* Zn6CdS7 [C2], v(Zn)^0 (site 3 of 3), 28-atom cell, from the pure elements: DFT-PBEsol (remark: doubtful) defect formation enthalpy ΔHf 4.1 eV
* Mo4AlS8 [F-43m], W substituting for Mo, 1 in 8: DFT-r2SCAN DOS near EF (about ±0.4 eV) 0.430 states/eV per atom, DOS spin polarization near EF -25.81 %, total magnetization of the cell 1.991 Bohr magnetons, highest spin moment of any atom 0.270 Bohr magnetons
* angelellite (Fe4As2O11): DFT-PBEsol (remark: not the ground state) calculated E_gap 0.0 eV
* Ga6Zn3Au5Ag [P-62m], close pair: GAM (remark: doubtful: it includes the strain energy of another functional's geometry) energy of the pair relative to the two isolated defects 0.019 eV
* NbAgCs2Se4 [C2/c], Sb(Se), 1 in 16: DFT-PBEsol substitution energy 2.4 eV
* Sc4Pd2Ag [R-3m]: DFT-PBEsol DOS near EF (about ±0.2 eV) 0.895 states/eV per atom, shear modulus (VRH average) 23.99 GPa, isotropic Young's modulus in the Voigt–Reuss–Hill (VRH) scheme 66.20 GPa, elastic stiffness coefficient c11 120.9 GPa, elastic stiffness coefficient c12 92.81 GPa, elastic stiffness coefficient c13 68.14 GPa
* LaYCu2O4 [P-3m1], (11-20) surface, 3.7 Å film: HISS+SOC E_vac − E_CBM 1.4 eV
* SnZrS4, Bi(Sn) in a sheet, 1 in 6: DFT-HSE06 (remark: doubtful: the cell isn't fully relaxed) vacuum work function 7.1 eV
* rock-salt CdS [Fm-3m]: DFT-PBEsol a 5.397 Å; vs expt.: a = 5.464 Å (powder)
* Ti5ZrC6(0 1 0) surface [C2/m], 13.9 Å film: DFT-r2SCAN vacuum work function 4.1 eV
* Fe2Y3B2N3 [I4/mmm], v(Fe)^0, 50-atom cell: DFT-PBEsol DOS near EF (about ±0.4 eV) 0.316 states/eV per atom, DOS spin polarization near EF -16.19 %, total magnetization of the cell 8.676 Bohr magnetons, highest spin moment of any atom 1.315 Bohr magnetons
* Hf2CSi [P63/mmc]: HSEsol DOS near EF (about ±0.4 eV) 0.292 states/eV per atom
* SiSn(0 0 1) surface [I213], 10.7 Å film, hydrogen-capped: DFT-r2SCAN vacuum work function 4.3 eV
* W2Nb2TaSi10 [Fmmm]: r2SCAN-L (remark: doubtful: it includes the strain energy of another functional's geometry) enthalpy of formation -0.3 eV/atom
* Al12Si(0 0 1) surface [Im-3], 11.4 Å film: DFT-r2SCAN avg. NN distance rNN 2.708 Å, distance between the top and bottom atomic planes of the slab 10.23 Å, shortest nearest-neighbor distance 2.643 Å
* Sn8Ge2S9Se [P1]: DFT-PBEsol (remark: doubtful: the k-points may have missed a band edge, or a crossing of bands) calculated energy gap between occupied and unoccupied states 0.036 eV
* Y2MgTe4 [C2/m]: DFT-r2SCAN enthalpy of formation -1.5 eV/atom
* BaCaZnTe3 [Cmcm], neutral Ba-on-Ca antisite, 36-atom cell, from the pure elements: PET-OMat-S+D3(BJ) (machine-learned potential) defect formation enthalpy ΔHf 0.4 eV
* MnTe2S6 [C2/m], 2D sheet, 1 layer: r2SCAN+rVV10 enthalpy of formation -0.2 eV/atom
* IrTaGe(1 1 0) surface [F-43m], 10.5 Å film: SG4 vacuum work function 4.4 eV
* Al4Ga4PAs7 [R3], In(Al) (site 2 of 2), 1 in 8: QSGW calculated widest band gap in the vicinity of the Fermi level 0.598 eV, calculated energy gap between occupied and unoccupied states 0.598 eV
* CdNaK2F6 [I4/m]: DFT-PBEsol (remark: without LO-TO splitting) maximum zone-center phonon frequency (no LO-TO splitting) 421 cm^-1
* Ga5In3P8 [Fmm2], Si(Ga) (site 3 of 4), 20% Si: DFT-r2SCAN a 7.989 Å, length of lattice vector b 8.035 Å, cell length c 21.87 Å, average distance from the dopant site to its 4 nearest neighbors 2.287 Å, atomic volume change ΔΩ/Ω0 -0.915 %
* SbAs3Te6 [P21/m]: optB88-vdW calculated widest band gap in the vicinity of the Fermi level 0.337 eV, calculated energy gap between occupied and unoccupied states 0.337 eV